Simulation summary

Crystal & Space group & Case & Method & Result & lab value \\
\hline
ordered GaTe$_{0.25}$Se$_{0.5}$S$_{0.25}$ & P3m1 & - & PBE+D3(BJ) & mean distance to the nearest neighbour 2.474 Å; lattice constant a 3.817 Å; mean distance from the Ga site to its 4 nearest neighbours 2.491 Å & - \\
ordered Sc$_{0.5}$Al$_{0.5}$BN$_{2}$ & P1 & P1 atomic arrangement with 67% mixed pairs & MACE-MPA-0 (machine-learned potential) & bulk modulus 129 GPa & - \\
delafossite AgScO2 & R-3m & - & HSEsol & calculated band gap 3.47 eV & optical gap 3.8 eV (powder, diffuse reflectance) \\
C15 Pt$_{2}$Gd & - & - & PET-OMat-S (machine-learned potential) & volume 19.2 Å³/atom & volume 18.54 Å³/atom (diffraction) \\
ordered GaSe$_{0.25}$S$_{0.75}$ & P3m1 & - & PBE+D3(BJ) & volume 22.5 Å³/atom & - \\
ordered Rb$_{0.5}$K$_{0.5}$DyS$_{2}$ & C2/m & under biaxial strain of -3% in the (001) plane, other dimensions fixed & DFT-PBE & magnetic moment 1.25 μB/atom & - \\
Mg$_{2}$SO & P4/mmm & biaxially strained by -0.5% in the (001) plane & PET-MAD-S 1.6+D3(BJ) (machine-learned potential) & energy relative to the unstrained cell 0.518 meV/atom; mean in-plane stress, positive in tension -1.210 GPa & - \\
Sn & Pm-3m & - & DFT-r2SCAN & volume 28.6 Å³/atom & Sn (I41/amd): volume 27.05 Å³/atom (diffraction) \\
ordered NiGe$_{0.5}$Si$_{0.5}$ & Pmn2$_{1}$ & uniaxial strain ∥ [100]: -2.4% & SevenNet-0 (machine-learned potential) & energy relative to the unstrained cell 0.535 meV/atom; uniaxial stress, positive in tension -0.519 GPa & - \\
SiGe & P63mc & -1.5% biaxial strain in the (11-20) plane & DFT-HSE06 & calculated smallest direct gap 0.877 eV & - \\
ordered Ga$_{0.5}$Al$_{0.5}$As$_{0.25}$Sb$_{0.75}$ & R3m & uniaxial strain ∥ [0001]: -2.25% & DFT (LDA) & volume 26.2 Å³/atom & - \\
PtVSi & F-43m & under an applied pressure of 16 GPa & DFT (LDA) & density of states within about 0.2 eV of the Fermi level 0.817 states/eV per atom; mean Fermi velocity 1.971 10⁵ m/s; spin polarisation near the Fermi level 58.32 %; largest spin moment on one atom 0.824 μB & - \\
Sb4S3Se3 & Pm & +0.5% uniaxial strain along [010] & PBE+D3(BJ) & calculated band gap 0.87 eV & Sb4S3Se3 (alloy, Pnma): band gap 1.33 eV (nanostructure, optical absorption) \\
Mg$_{2}$AsCl & P3m1 & biaxially strained by -1.2% in the (0001) plane & DFT-PBE & energy relative to the unstrained cell 2.521 meV/atom; mean in-plane stress, positive in tension -1.251 GPa & - \\
TlLa$_{3}$ & Pm-3m & biaxially strained by +2.4% in the (001) plane & rev-vdW-DF2 & density of states within about 0.2 eV of the Fermi level 1.298 states/eV per atom; mean Fermi velocity 2.860 10⁵ m/s & - \\
CsAu & Pm-3m & -2.25% uniaxial strain along [111], other dimensions held & DFT-r2SCAN & hole mass (harmonic mean over directions) 0.129 m_e & - \\